Simulation summary

h-BN (P63/mmc) by QSGW => theoretical bandgap 6.94 eV [measured: band gap = 6.4 eV (hexagonal, approximate)]
pyrite-type silicon(IV) oxide, at 3 GPa by BKS (force field) (remark: without LO-TO splitting) => highest Γ-point phonon frequency 1113 cm⁻¹ [measured: SiO2 (P42/mnm) at ambient pressure: highest zone-centre phonon = 966.2 cm⁻¹ (Raman)]
PtNi7 (#225) by DFT (PBEsol) (remark: without LO-TO splitting) => highest Γ-point phonon frequency 309 cm⁻¹
AgAl4 (C2/m) by vdW-DF-cx => D(E) averaged from about 0.2 eV below to about 0.2 eV above EF 0.349 states/eV per atom, intraband plasma frequency ωp (isotropic average) 9.047 eV, direction-averaged resistivity scaling figure of merit (ρ0λ) 7.664 10⁻¹⁶ Ω m²